Calculations on Se (C2221) with r²SCAN+rVV10 (remark: without LO-TO splitting) yield a highest zone-center phonon of 296 cm⁻¹. As measured, Se (P3221) has a highest zone-centre phonon of 237 cm⁻¹ (Raman-active A1 mode). Calculations on LiO$_3$ (Imm2) with r2SCAN yield a nearest neighbours (O–O) of 1.34 Å and a nearest neighbours (Li–O) of 2.14 Å. Calculations on holes in Ga$_2$BaO$_4$ (Cmc2$_1$) with r²SCAN+SOC (remark: The holes are so heavy that they may hop rather than move in bands, which the calculation assumes) yield a Seebeck coefficient at 900 K (doping 1e+18 per cm³) of 882 μV/K, a Seebeck coefficient at 900 K (doping 1e+19 per cm³) of 683 μV/K, a Seebeck coefficient at 900 K (doping 1e+20 per cm³) of 485 μV/K and a Seebeck coefficient at 900 K (doping 1e+21 per cm³) of 287 μV/K. Calculations on Ag$_3$PSe$_4$ (Pmn2$_1$) with r2SCAN yield a mean linear thermal expansion at 300 K of 23.0 ppm/K, a mean Gruneisen parameter at 300 K of 1.74, a thermal pressure at 300 K of 2.8 MPa/K, a zero point swelling of 0.45 % of volume, a volume at 300 K of 24.92 Å³/atom and a density at 300 K of 5.59 g/cm³.